DFT results

compound  space group  case  observed  theory  remark  result
MgTiO3  P4mm  -  MgTiO3 (R-3): band gap = 3.7 eV (298 K)  hybrid DFT (HSE06)  -  computed band gap Eg 4.69 eV
MgCu6Ge  Cmmm, orthorhombic  Cmmm configuration  -  MS-B86bl  -  electronic DOS in a window of about ±0.4 eV centered on the Fermi energy 0.256 states/eV per atom
Au2V  Cmcm, orthorhombic  biaxial ε∥ = -1%, (001) plane  unstrained Au2V (Cmcm): volume = 15.93 Å³/atom (diffraction)  DFT (PBEsol)  -  atomic volume 15.8 Å^3/atom
PdRhTi6  Pm-3, cubic  -  -  hybrid DFT (HSE06)  -  atomic volume 15.7 Å^3/atom
AlGa2ScN4  Pm, monoclinic  P = 6 GPa  -  r2SCAN+rVV10  -  conduction-band effective mass 0.29 m₀
Pd6CoTa  P-6m2, hexagonal  using the TaNbPd6 cell parameters  -  hybrid DFT (HSE06)  doubtful: the run may have ended in a false, metastable or unconverged electronic or spin state  electronic DOS in a window of about ±0.2 eV centered on the Fermi energy 0.423 states/eV per atom; spin polarization around the Fermi energy -38.07 %
IrGe  F-43m, cubic  -  IrGe (Pnma): Debye temperature = 160 K (polycrystal, calorimetric, T^3 term of normal-state low-temperature heat capacity)  DFT (PBEsol)  -  longitudinal acoustic velocity (polycrystalline average) 3.743 km/s; vt (polycrystal) 0.935 km/s; ΘD (elastic) 116.3 K
Pd2Ta2GeSi  Pmc2_1, orthorhombic  -  -  vdW-DF3-opt1  -  atomic volume 15.3 Å^3/atom
CuGeF4  C2/c, monoclinic  P = 3 GPa  -  r2SCAN+rVV10  -  magnetization M 0.17 Bohr magnetons per atom
MnCd3S3Se  P4/mmm, tetragonal  -  -  DFT (r2SCAN)  not the ground state  magnetization M 0.62 Bohr magnetons per atom
AgAuF6  P312, trigonal  -  -  DFT (PBEsol)  -  formation energy -1.09 eV/atom
Cs2LiLaI6  Fm-3m  -  -  DFT (PBEsol)  -  atomic volume 43.3 Å^3/atom
ordered GaTe0.5S0.5  P4/mmm, tetragonal  P = 3 GPa  -  DFT (r2SCAN)  doubtful  electronic DOS in a window of about ±0.2 eV centered on the Fermi energy 0.316 states/eV per atom
Bi4Ca4O8IBr3  Cm, monoclinic  -  -  DFT (r2SCAN)  -  computed band gap Eg 3.60 eV
chalcopyrite CdSiAs2  I-42d, tetragonal  -  formation enthalpy = -74.5 kJ/mol  DFT (PBEsol)  -  formation energy -0.10 eV/atom
PbCuLa3Se7  P6_3, hexagonal  -  -  PET-OMat-S (machine-learned potential)  -  lowest optical-branch frequency at the BZ center (negative for an imaginary mode) 34.25 cm^-1
RuFe2Al3  P4/mmm  -  -  RPA@PBEsol  doubtful: it includes the strain energy of another functional's geometry  formation energy -0.37 eV/atom
NiCoP  P4/nmm, tetragonal  biaxial ε∥ = +3%, (100) plane  -  DFT (PBEsol)  doubtful: the average over energy may be far from the value at the Fermi level itself, and can even change the other way  electronic DOS in a window of about ±0.2 eV centered on the Fermi energy 0.246 states/eV per atom
GaPt2YCa  Imm2, orthorhombic  -  -  HISS  -  computed band gap Eg 0.00 eV
FeScGe  I4/mmm, tetragonal  alternating spin-up and spin-down (100) planes  -  AM05  -  computed band gap Eg 0.00 eV
YLaO3  P-6m2, hexagonal  -  -  hybrid DFT (HSE06)  -  computed band gap Eg 3.17 eV
Kr  P6_3/mmc, hexagonal  -1% [1-100] uniaxial strain  unstrained Kr (solid, Fm-3m): exciton binding energy = 1.5 eV (Frenkel exciton ground state), refractive index = 1.367 (at 589 nm, 67 K)  HSE06+BSE  -  lowest direct exciton binding energy 2.004 eV; energy of the lowest optically active exciton 6.635 eV; real part of the complex refractive index at 589 nm with excitonic effects 1.453
KPF6  R-3, rhombohedral  +3.6% shear deformation between [0001] and [11-20]  -  GW (G₀W₀@r2SCAN)  doubtful: the cell may not be fully relaxed  computed smallest direct gap 12.69 eV
Fe2ZrSr3O9  P4/mmm, tetragonal  -  -  DFT (PBEsol)  -  atomic volume 12.1 Å^3/atom